Computed values

## triclinic Ag3AuHg2O8 (No. 2), under uniaxial strain of -1% in the [100] direction
DFT-PBEsol results
volume: 12.8 Å³/atom

## orthorhombic IrMo3PtRu (No. 38), under uniaxial strain of -2.4% in the [001] direction
DFT-r2SCAN results
lattice constant a: 8.972 Å
lattice constant b: 2.797 Å
lattice constant c: 14.11 Å
density: 14.56 g/cm³
mean distance to the nearest neighbour: 2.705 Å
shortest distance from Pt to its first shell of neighbours: 2.740 Å

## orthorhombic C2N3Ti5 (No. 71), +3% equibiaxial strain in (001)
GFN1-xTB (tight binding) results
energy relative to the unstrained cell: 23.26 meV/atom
mean in-plane stress, positive in tension: 12.36 GPa

## RuRh2Al3 (P4/mmm)
DFT-HSE06 results
remark: doubtful: it includes the strain energy of another functional's geometry
formation energy: -1.25 eV/atom

## orthorhombic Au3BiCo2In2 (No. 25)
MS-PBEl results
magnetic moment: 0.41 μB/atom

## Cu3Au-type CrPt3, -1.5% equibiaxial strain in (110)
BEEF-vdW results
calculated band gap: 0.00 eV

## NbMoWSSe5 (Cm), +1.2% biaxial strain in the (001) plane
r2SCAN+D3(BJ) results
density of states within about 0.2 eV of the Fermi level: 0.320 states/eV per atom
energy relative to the unstrained cell: 3.663 meV/atom
mean in-plane stress, positive in tension: 2.566 GPa

## tetragonal Ba4CaO5 (No. 87), lattice parameters set to Sr4CaO5 values
DFT-PBEsol results
bulk modulus: 117 GPa

## tetragonal Cu2Si2U (No. 129), +2% equibiaxial strain in (100)
SevenNet-l3i5 (machine-learned potential) results
volume: 15.7 Å³/atom
measured: unstrained Cu2Si2U (I4/mmm): volume 15.75 Å³/atom (diffraction)

## KReF6 (Fm-3m)
SevenNet-0 (machine-learned potential) results
formation energy: -2.38 eV/atom

## tetragonal B2FeMo2 (No. 127), +1.6% equibiaxial strain in (110)
DFT-PBEsol results
density of states within about 0.2 eV of the Fermi level: 0.548 states/eV per atom
spin polarisation near the Fermi level: -35.23 %
largest spin moment on one atom: 1.638 μB
energy relative to the unstrained cell: 9.602 meV/atom
mean in-plane stress, positive in tension: 9.210 GPa

## rhombohedral AlInN5Sc3 (No. 160), under an applied pressure of 6 GPa
rev-vdW-DF2 results
hole mass (harmonic mean over directions): 0.604 m_e

## Sc4Rh8Zn2InGa (I4/mmm)
DFT-r2SCAN results
volume: 15.3 Å³/atom

## tetragonal Al5Co4Pt (No. 123)
SevenNet-l3i5 (machine-learned potential) results
remark: without LO-TO splitting
highest zone-center phonon: 370 cm-1

## Mo5Ni2 (C2/m), at 6 GPa
DFT-r2SCAN results
lattice constant a: 12.32 Å
lattice constant b: 2.585 Å
lattice constant c: 6.682 Å
density: 10.13 g/cm³
mean distance to the nearest neighbour: 2.571 Å
shortest distance from Mo to its first shell of neighbours: 2.568 Å

## trigonal CdSe2TeZn2 (No. 156)
SevenNet-l3i5 (machine-learned potential) results
formation energy: -0.58 eV/atom

## tetragonal Co4NiRhRu2 (No. 123)
vdW-DF-C09 results
remark: doubtful: it includes the strain energy of another functional's geometry
formation energy: 0.12 eV/atom

## orthorhombic In2La2MgZn (No. 63)
SCAN+rVV10 results
remark: doubtful: it includes the strain energy of another functional's geometry
energy relative to the Immm order: 16.62 meV/atom

## V3Mo4 (I4/mmm), -1.5% biaxial strain in the (110) plane
DFT-PBEsol results
density of states within about 0.2 eV of the Fermi level: 0.601 states/eV per atom
energy relative to the unstrained cell: 7.530 meV/atom
mean in-plane stress, positive in tension: -5.548 GPa

## rhombohedral MgO6PbTiZn (No. 146)
r2SCAN+rVV10 results
remark: doubtful: it includes the strain energy of another functional's geometry
formation energy: -2.30 eV/atom

## Co2HfZr2S8 (C2/m)
PET-OMat-S (machine-learned potential) results
remark: without LO-TO splitting
highest zone-center phonon: 381 cm-1

## Ge3Sn2Se2Te3 (C2/m)
DFT-PBEsol results
formation energy: -0.19 eV/atom

## tetragonal Al3CuMo2 (No. 123), +2% equibiaxial strain in (001)
DFT-r2SCAN results
calculated band gap: 0.00 eV

## C20H20F6O4PS12 (P-1), at 1.5 GPa
rVV10 results
lowest optical phonon at the zone centre (negative if imaginary): 39.39 cm⁻¹